PtPdGeSi (space group P21/m), (010) surface, 5.4 Å film | r²SCAN (remark: doubtful: it includes the strain energy of another functional's geometry) | surface formation energy: 1.36 J m-2
ordered SnS₁.₅Se₀.₅ (space group P3m1), neutral vacancy on the S sublattice (V(S)) (site 2 of 6), 36-atom cell, chemical potentials of the pure elements | MACE-MPA-0 (machine-learned potential) (remark: doubtful: it includes the strain energy of another functional's geometry) | energy of formation: 1.13 eV
hcp Na(0001) surface, 6.2 Å thick layer | RPBE | mean density of states in a window of roughly ±0.2 eV centred on EF: 0.482 states/eV per atom
SnSi5C4Ge2 (space group P3m1), neutral Si-on-Ge antisite (3-fold site), 48-atom cell | GGA-PBE | mean density of states in a window of roughly ±0.4 eV centred on EF: 0.150 states/eV per atom
Co-Ni-Cu-Al compound CoNiCuAl₃ (space group Amm2), (010) face, 6.1 Å thick layer | r²SCAN | nearest-neighbor distance averaged over all atoms: 2.446 Å | extent of the slab's atomic coordinates along the surface normal: 4.519 Å | minimum atomic pair distance r_min: 2.374 Å
Zn-Ag-Zr compound ZnAgZr₄ (space group Cmmm) | r²SCAN | mean density of states in a window of roughly ±0.4 eV centred on EF: 0.817 states/eV per atom
ordered Al₀.₅Ga₀.₅PSe₄ (space group C2), substitutional Cl impurity at the Se site (Cl(Se)) (site 3 of 4), 12.5% Cl doping | r2SCAN0 | calculated energy gap between occupied and unoccupied states: 1.840 eV | net spin magnetic moment per cell: 1 μ_B | highest spin moment of any atom: 0.192 μ_B
Zn2SSe (space group R3m), In substituting for Zn (next to 3 S and 1 Se), 1 in 14 | r²SCAN | calculated widest DOS gap near the Fermi level EF: 1.384 eV | calculated energy gap between occupied and unoccupied states: 0.000 eV
Ni-Al compound NiAl₆ (space group R3̄m), (112̄0) face, 4.2 Å thick layer | GGA-PBEsol | surface formation energy: 1.33 J m-2
NaMnSb (space group P4/nmm), neutral Sb-on-Na antisite, 24-atom cell, from the pure elements | PW91 (remark: doubtful: it includes the strain energy of another functional's geometry) | energy of formation: 1.91 eV
Ti-Zn-Rh compound TiZnRh₂ (space group P4/mmm) | GGA-PBEsol | mean density of states in a window of roughly ±0.4 eV centred on EF: 0.196 states/eV per atom
gallium arsenide (GaAs), substitutional Te impurity at the As site (Te(As)), site fraction 1/16 | r²SCAN (remark: doubtful: it includes the strain energy of another functional's geometry) | ΔE_sub: 1.29 eV
PtMnSe₂S₂, two-dimensional structure | GGA-PBE | formation enthalpy: -0.42 eV per atom
gallium aluminum oxide (GaAlO₃) (space group R32), substitutional Pb impurity at the Ga site (Pb(Ga)), site fraction 1/8 | r²SCAN | net spin magnetic moment per cell: 1 μ_B | highest spin moment of any atom: 0.242 μ_B
yttrium scandium aluminum nitride (YSc₂Al₂N₅) (space group Immm) | DFT-LDA (remark: doubtful: it includes the strain energy of another functional's geometry) | formation enthalpy: -1.98 eV per atom
BeTa2 (space group I4/mcm) | PET-OMAD-S (machine-learned potential) | formation enthalpy: -0.15 eV per atom
hexagonal close-packed Pt(112̄0) surface, 5.5 Å thick layer | GGA-PBE | calculated E_gap: 0.00 eV; vs observed: bulk Pt (Fm-3m): band gap = 0 eV (a metal, no gap)
Si₅C₇ (space group P1) | GFN1-xTB (tight binding) (remark: doubtful: the gap is so narrow that the bands may be inverted) | hole conductivity effective mass (directional harmonic mean): 0.656 m0
As2Te3 (space group C2/m), sheet, 3 layers | PBE+D3(BJ) | ionization potential: 4.74 eV
HfGeN2O (space group Cc), (010) surface, 6.2 Å film | TPSS | ionization potential: 4.98 eV
lanthanum nickel tin oxide (La₂NiSnO₆) (space group P2₁/c), (010) face, 8.7 Å thick layer | CHGNet 0.3.0 (machine-learned potential) | surface formation energy: 0.79 J m-2
Si₆C₅Ge (space group P1), neutral antisite C on the Si sublattice (C(Si)) (site 3 of 6), 36-atom cell, chemical potentials of the pure elements | GGA-PBEsol | energy of formation: 3.30 eV
zinc cadmium oxide (Zn₂CdO₃) (space group Cmc2₁), (100) face, 15.4 Å thick layer | BLYP+D3(BJ) (remark: doubtful: it includes the strain energy of another functional's geometry) | surface formation energy: 1.50 J m-2
cubic SnBaO₃ (space group Pm3̄m), substitutional Sr impurity at the Ba site (Sr(Ba)), site fraction 1/8 | PET-OMat-S+D3(BJ) (machine-learned potential) | ΔE_sub: 0.04 eV